GW (G₀W₀@r2SCAN) predicts that iron titanium silicide (Fe2TiSi) (space group Fm-3m) (start: r²SCAN) has a calculated band gap of 0.88 eV. Measurements on Fe2TiSi (full Heusler L2_1, Fm-3m) find a band gap of 0.4 eV (film, 300 K, optical absorption).
an optimally tuned hybrid with spin-orbit coupling gives W3TeS5 (space group C2/m) a calculated band gap of 1.11 eV.
hybrid DFT (HSE06) gives lithium zinc indium telluride (LiZn2InTe4) (space group I-42m) a calculated band gap of 2.26 eV.
hybrid DFT (HSE06) gives aluminum monosulfide (space group P-62c) a calculated band gap of 2.38 eV.
hybrid DFT (HSE06) gives B37N35 (space group Pm) a calculated band gap of 2.39 eV.
r2SCAN+rVV10 gives silicon diselenide (space group P2_1/c) a calculated band gap of 2.52 eV. Experiment gives SiSe2 (phase not stated) a band gap of 2.4 eV.
hybrid DFT (HSE06) gives Sc2W3O12 (space group P213) a calculated band gap of 5.92 eV.
r2SCAN+rVV10 gives Rb15Ga(BF4)Br9Cl6 (space group R3m) a calculated band gap of 4.47 eV.
hybrid DFT (HSE06) gives olivine-type calcium thiosilicate a calculated band gap of 4.25 eV.
hybrid DFT (HSE06) gives CuPF6 (space group R-3) a calculated band gap of 3.86 eV.
hybrid DFT (HSE06) gives magnesium sulfate (space group I4_1/amd) a calculated band gap of 7.94 eV.
HSE06 with spin-orbit coupling gives Ba3Si4S (space group I4/mcm) a calculated band gap of 1.18 eV.
DFT (r2SCAN) predicts that cesium zirconium nitride (CsZr2N3) (space group P-6m2) has a calculated band gap of 1.15 eV.
DD-r2SCANH with spin-orbit coupling gives Na3Bi2SbSe6 (space group C2/m) a calculated band gap of 1.11 eV.
DD-r2SCANH with spin-orbit coupling gives copper beryllium aluminum telluride (CuBe2AlTe4) (space group I-42m) a calculated band gap of 2.30 eV.
hybrid DFT (HSE06) predicts that strontium cerium oxide (Sr2Ce2O5) (space group Cmcm) has a calculated band gap of 2.07 eV.